DFT results

| formula | symmetry | case | observed | method | remark | result |
|---|---|---|---|---|---|---|
| Al3BP2As2 | Pmm2, #25 | point defect Te_P (next to 4 Al), 1 in 18 | - | r2SCAN+SOC | - | calculated widest gap near the Fermi level 0.936 eV; calculated gap between filled and empty levels 0.000 eV |
| alpha-SrSiO3 | C2/c | Na substituting for Sr (site 2 of 2), 1 in 6 | - | DFT (PBEsol) | - | calculated widest gap near the Fermi level 4.621 eV; calculated gap between filled and empty levels 0.000 eV |
| SrLaAgSe3(010) slab | P2_1/m, #11 | 8.5 Å film | - | mBEEF | doubtful: it includes the strain energy of another functional's geometry | surface energy 0.62 J/m² |
| Hf2Zr4FeSn2 | Amm2, #38 | - | - | r2SCAN+rVV10 | - | formation energy -0.36 eV per atom |
| ordered MgS0.5Se0.5(010) slab | Pmmn, #59 | 16.0 Å film | - | HSE06 hybrid DFT | - | ionization potential 5.57 eV |
| Ba2SrAg6 | P-31m, #162 | point defect v_Ba^×, 27-atom cell | - | DFT (PBEsol) | - | density of states within about 0.4 eV of the Fermi level 0.387 states/eV per atom |
| LiAgSO4(100) slab | I-4, #82 | 10.1 Å film | - | HSE06 hybrid DFT | - | ionization potential 7.93 eV |
| PtCoO2 | R-3m | Re substituting for Pt, 1 in 7 | - | r2SCAN meta-GGA | - | density of states within about 0.4 eV of the Fermi level 0.240 states/eV per atom; spin polarisation near the Fermi level -6.60 %; net spin moment of the cell 2.26 μB |
| Ca2Pd2Au3 | C2/m | (001) surface, 12.8 Å film | - | r2SCAN+SOC | - | surface energy 1.18 J/m² |
| InAl5As6 | C2, #5 | point defect v_As^× (next to 3 Al and 1 In), 48-atom cell, from the pure elements | - | HSE06 hybrid DFT | - | formation energy 3.96 eV |
| TaRuCo2(100) slab | I4/mmm, #139 | 3.7 Å film | - | DFT (PBEsol) | - | mean distance to the nearest neighbour 2.389 Å; distance between the film's outermost nuclei 2.042 Å; shortest distance between two atoms 2.358 Å |
| cubic ZrN | - | - | - | DFT (PBEsol) | - | reflectance at 589 nm 93.44 %; refractive index at 589 nm 0.185; extinction coefficient at 589 nm 3.139; refractive index at 193 nm 2.563; extinction coefficient at 193 nm 1.802 |
| In2GaTe3(100) slab | C2/m, #12 | 6.4 Å film | - | DFT-LDA | - | work function 4.80 eV |
| GeSeTe | P2_1/m, #11 | freestanding sheet, 1 layer | - | rVV10 | - | cleavage energy 0.48 J/m² |
| Cd2YAg | Imm2 | - | - | HSE06 hybrid DFT | - | calculated band gap 0.00 eV |
| ScWN3 | P21/m | (010) surface, 6.9 Å film | - | r2SCAN meta-GGA | - | electron affinity 2.96 eV |
| NaLuSe2 | R-3m | (11-20) surface, 10.0 Å film | - | HSE12 | - | calculated smallest direct gap 2.906 eV |
| Co2CuAl3(101) slab | P4/mmm, #123 | 13.4 Å film | - | r2SCAN meta-GGA | doubtful: the cells may be in different spin or electronic states, so their differences needn't come from the stated change | surface energy 2.57 J/m² |
| In2Ga2AsSb3 | Amm2 | neutral Ga vacancy (next to 2 As and 2 Sb), 32-atom cell, from the pure elements | - | PET-OMat-S (machine-learned potential) | - | formation energy 2.02 eV |
| Pb2SnS2Se | P1, #1 | point defect P_Se (next to 3 Pb and 3 Sn), 1 in 6 | - | PET-MAD-S 1.6 (machine-learned potential) | - | substitution energy 1.23 eV |
| Mg3Cd2Zn3S8 | Pm, #6 | point defect In_Mg (site 3 of 3), 1 in 6 | - | r2SCAN0 | - | calculated gap between filled and empty levels 0.000 eV |
| tetragonal scheelite BiVO4 | I4_1/a, #88 | point defect Sb_V, 1 in 4 | - | B3PW91 | - | calculated widest gap near the Fermi level 3.696 eV; calculated gap between filled and empty levels 3.696 eV |
| ZrTi2VS8 | P-1, #2 | point defect Va_Ti^× (site 1 of 2), 36-atom cell, from the pure elements | - | r2SCAN+D3(BJ)-ATM | doubtful: it includes the strain energy of another functional's geometry | formation energy 6.65 eV |
| RbAgS3 | - | (001) slab, about 10 Å thick (on the ordered crystal's own axes) | - | r2SCAN meta-GGA | - | electron affinity 3.10 eV |
| Mg2Pd3Sn3(10-11) slab | P6_3/mcm, #193 | 10.9 Å film | - | DFT (PBEsol) | - | work function 4.26 eV |
| Sr4SiGeF16 | C2/m, #12 | - | - | HSE06 hybrid DFT | - | mean distance from Si to its 6 nearest neighbours 1.704 Å; mean distance from Ge to its 6 nearest neighbours 1.805 Å |
| ZrPd2Sb | P6_3/mmc, #194 | point defect As_Sb, 1 in 8 | - | r2SCAN+D3(BJ)-ATM | - | density of states within about 0.4 eV of the Fermi level 0.515 states/eV per atom |
| NiWO4 | P2_1/c, #14 | - | NiWO4 (P2/c): ordered moment 2.25 μB (single crystal, for Ni, single-crystal neutron diffraction) | HSE06 hybrid DFT | - | largest spin moment on one atom 1.720 μB |
| PdAl | P213 | - | - | DFT (PBEsol) | - | volume 14.3 Å³ per atom |
| V2CdBr6 | C2/m, #12 | freestanding sheet, 1 layer | - | DFT-LDA | not the ground state | electron affinity 3.72 eV |
| CdHg4Zn3S8 | P3m1, #156 | - | - | AM05 | - | calculated gap between filled and empty levels 0.156 eV |
| V3Ga2N | P4_132, #213 | point defect C_N, 25% C | - | PBEsol+DMFT | - | largest lasting moment of a d shell in the paramagnet 0.234 μB; largest instantaneous moment of a d shell 1.846 μB |